First-principles data

[r2SCAN+D3(BJ)] AlSBr (P2_1/m), cell parameters taken from AlSCl: Voigt–Reuss–Hill shear modulus = 14.31 GPa, Hill Young's modulus E_H = 36.85 GPa, Poisson's ratio ν_H in the Hill approximation = 0.287
[PET-OMat-S (machine-learned potential)] PdSi2 (palladium silicide) (C2/m): incompressibility = 122 GPa
[CAM-B3LYP] In6S7 (indium sulfide) (P2_1/m), uniaxially strained by +1.6% along [010] (remark: doubtful: the run may have ended in a false, metastable or unconverged electronic or spin state): computed VBM–CBM gap = 3.41 eV; vs experiment: unstrained In6S7 (P21/m): band gap = 0.64 eV (single crystal, electrical conductivity and Hall coefficient against temperature)
[PBEsol] FeAg3C6N6 (P-31m): unit-cell parameter a = 6.649 Å, lattice constant c = 7.367 Å, mass per unit volume = 3.153 g/cm³, average distance from each atom to its closest neighbor = 1.369 Å; vs experiment: a = 7.028, c = 7.255 Å (295 K, powder X-ray diffraction)
[PET-MAD-S 1.6 (machine-learned potential)] In2Al3NP4 (R3m) (remark: without LO-TO splitting): highest phonon wavenumber at q = 0 (without LO–TO splitting) = 713 cm-1
[r2SCAN+D3(BJ)] AuCl3 (gold chloride) (P2_1/c), +2% biaxial strain parallel to (001): unit-cell parameter a = 6.602 Å, lattice parameter b = 11.15 Å, lattice constant c = 6.256 Å, mass per unit volume = 4.776 g/cm³, average distance from each atom to its closest neighbor = 2.283 Å, minimum distance from Au to its nearest neighbors = 2.257 Å; vs experiment: AuCl3 (P21/c): a = 6.57, b = 11.04, c = 6.44 Å (X-ray cell quoted from Acta Cryst. 11, on the paper's own axes); unstrained AuCl3 (P21/c): density = 4.67 g/cm³
[PBEsol+DMFT] KNi2Se2 (potassium nickel selenide) (I4/mmm), cell parameters taken from KNi2S2: computed VBM–CBM gap = 0.00 eV; vs experiment: unstrained KNi2Se2 (I4/mmm): band gap = 0 eV (a metal, no gap)
[PBEsol] Re2Ag intermetallic (Fmmm): E_f = 0.47 eV per atom
[r2SCAN+D3(BJ)] Pd3S (palladium sulfide) (Cmcm), +2% biaxial strain parallel to (010): computed VBM–CBM gap = 0.00 eV
[optB88-vdW] ordered K0.5Li0.5Sn2I5 (I422): orientationally averaged effective hole mass (harmonic average) = 1.056 m_0
[r2SCAN+rVV10] C6H16I2N2Pd (C2/c), at 1 GPa: effective mass of electrons = 1.06 m_0
[WC] α-Ga2O3 (R-3c) (remark: doubtful: it includes the strain energy of another functional's geometry): E_f = -1.91 eV per atom; vs experiment: Ga2O3 (C2/m): formation enthalpy = -1080 kJ/mol (298 K)
[HSEsol] B6PBi3Sb2 (P3m1), +2.4% uniaxial strain along [1-100]: computed smallest valence-to-conduction band gap at the same k-point = 0.208 eV
[CHGNet 0.3.0 (machine-learned potential)] EuGe2-type BaSi2: cell volume per atom = 25.9 Å³ per atom; vs experiment: volume = 25.20 Å³/atom (diffraction)
[optB86b-vdW] HgCd2SSe2 (Cm) (remark: doubtful: it includes the strain energy of another functional's geometry): E_f = -0.45 eV per atom
[PBEsol] half-Heusler MnPtSn (F-43m): incompressibility = 122 GPa